Simulation summary

TiO2-II, (100) face, 4.5 Å film by PBEsol -> surface energy per unit area 1.2 J/m2; vs experiment: TiO2 (rutile, P42/mnm): mean surface energy 2.2 J/m² (calorimetry)
SnGeBi4Te8 in P-1 by rVV10 -> length of lattice vector a 4.471 Å, b-axis lattice constant 7.757 Å, length of lattice vector c 14.28 Å, volumetric mass density 6.984 g/cc, average nearest-neighbor distance ⟨d_NN⟩ 3.109 Å, average layer-to-layer distance 14.04 Å
Pt2GeSi in P21/m, Zn_{Pt} defect (site 2 of 2), 6.25% Zn by PBE -> average DOS within approximately ±0.4 eV of the Fermi level 0.311 states/eV per atom
Sc2SnO5 in Cmcm, (001) face, 5.2 Å film by PET-MAD-S 1.6 (machine-learned potential) -> surface energy per unit area 1.6 J/m2
BaSrZrNbO6 in F-43m by PBEsol (remark: doubtful) -> average DOS within approximately ±0.4 eV of the Fermi level 0.193 states/eV per atom
La2MnFeSi2 in P-4m2 by PBEsol -> volumetric mass density 6.332 g/cc, average nearest-neighbor distance ⟨d_NN⟩ 2.572 Å, mean nearest-neighbour (NN) distance of iron for a coordination number of 4 2.343 Å, mean nearest-neighbour (NN) distance of manganese for a coordination number of 4 2.343 Å
cubic perovskite SrNbO3 in Pm-3m by PBE -> average DOS within approximately ±0.4 eV of the Fermi level 0.239 states/eV per atom
Ca3Au in Pnma, (100) surface, 7.8 Å film by LDA (remark: doubtful) -> average DOS within approximately ±0.2 eV of the Fermi level 0.819 states/eV per atom
NaLiH4N2 in Fdd2, (010) face, 8.4 Å film by PBEsol+D3(BJ) -> theoretical band gap 2.3 eV
VNbC2 in P-6m2, B_{C} defect, 1 in 18 by PBEsol -> length of lattice vector a 2.952 Å, length of lattice vector c 5.463 Å, ⟨d_NN⟩ (dopant site, 6-fold coordination) 2.198 Å, volume change per atom 0.833 %
SnGe2N4 in P21/m, (010) surface, 8.0 Å film by LDA -> electron affinity χ 5.7 eV
LaSc7 in P-6m2 by PET-OMat-S (machine-learned potential) -> Debye characteristic temperature from elastic data 280.1 K
Si3GeSn2 in Cm, (010) face, 8.2 Å film, hydrogen-capped by PBEsol -> valence band maximum below the vacuum level 4.5 eV
chalcopyrite AgGaS2, (110) face, 10.0 Å film by LDA (remark: doubtful: it includes the strain energy of another functional's geometry) -> surface energy per unit area 0.5 J/m2
HfPtSi2 in Pmn21, Ge_{Si} defect (next to 3 Hf, 4 Pt and 3 Si), 1 in 16 by PBEsol -> energy of substitution 0.5 eV
SnO2 in P3121, (0001) face, 12.5 Å film by PBE -> valence band maximum below the vacuum level 7.4 eV; vs experiment: SnO2 (rutile, P42/mnm): ionisation energy 8.5 eV